formula; symmetry; theory; remark; result; lab value
Nd₁₀OSe₁₄; I4₁/acd; revPBE+D3; -; "lattice parameter a 15.509 Å; lattice constant c 20.517 Å"; a = 15.598, c = 20.629 Å (293 K, diffraction)
rutile MnF2; P42/mnm; HSE06+D3; D3 may have made this false; "lattice parameter a 4.856 Å; lattice constant c 3.296 Å"; a = 4.87, c = 3.28 Å (rutile)
zircon-type YbVO₄; -; PBE+D3; -; "lattice parameter a 7.083 Å; lattice constant c 6.257 Å"; a = 7.043, c = 6.247 Å
KCu₄AsS₄; P2₁; rev-vdW-DF2; -; "lattice parameter a 6.499 Å; unit-cell parameter b 6.382 Å; lattice constant c 9.562 Å; beta 102.48 degrees"; -
Eu2O2(SO4); C2/c; r2SCANh; -; "lattice parameter a 13.802 Å; unit-cell parameter b 4.170 Å; lattice constant c 8.081 Å; beta 107.38 degrees"; -
Zr2InC MAX phase; P63/mmc; vdW-DF-cx; -; "lattice parameter a 3.336 Å; lattice constant c 14.945 Å"; a = 3.34, c = 14.91 Å (MAX phase)
RbBiGeS₄; P2₁/c; revPBE+D3; -; "lattice parameter a 6.491 Å; unit-cell parameter b 6.699 Å; lattice constant c 18.028 Å; beta 109.29 degrees"; -
Co₂Al₅; P6₃/mmc; B3LYP; -; "lattice parameter a 7.652 Å; lattice constant c 7.578 Å"; a = 7.68 Å (hP28)
B11 TiAu; -; vdW-DF2; -; "lattice parameter a 3.422 Å; lattice constant c 6.368 Å"; a = 3.33 Å (TiCu type (B11), room-temperature phase)
Bi₂ZnB₂O₇; Pba2; PBEsol; -; "lattice parameter a 10.798 Å; unit-cell parameter b 10.954 Å; lattice constant c 4.896 Å"; a = 10.823, b = 11.016, c = 4.884 Å (293 K, diffraction, on the paper's own axes)
NaB₁₅; Imma; rev-vdW-DF2; -; "lattice parameter a 5.832 Å; unit-cell parameter b 10.271 Å; lattice constant c 8.422 Å"; a = 5.847, b = 10.298, c = 8.415 Å (diffraction, on the paper's own axes)
CaC2-type LuC₂; -; MS2; -; "lattice parameter a 3.546 Å; lattice constant c 6.016 Å"; a = 3.563, c = 5.964 Å (CaC2 type, 297 K, neutron diffraction)
orthorhombic Ni₄B₃; -; RPBE; -; "lattice parameter a 12.052 Å; unit-cell parameter b 3.017 Å; lattice constant c 6.631 Å"; a = 11.954, b = 2.982, c = 6.568 Å (diffraction, on the paper's own axes)
Sc₃CrO₆; R3̄; revPBE; -; "lattice parameter a 8.876 Å; lattice constant c 10.352 Å"; a = 8.82, c = 10.22 Å
CsAg₅Te₃; P4₂/mnm; r²SCAN; -; "lattice parameter a 14.792 Å; lattice constant c 4.601 Å"; a = 14.67, c = 4.6 Å
tetragonal Zn₃P₂; -; BLYP; -; "lattice parameter a 8.308 Å; lattice constant c 11.850 Å"; a = 8.097, c = 11.45 Å (tetragonal)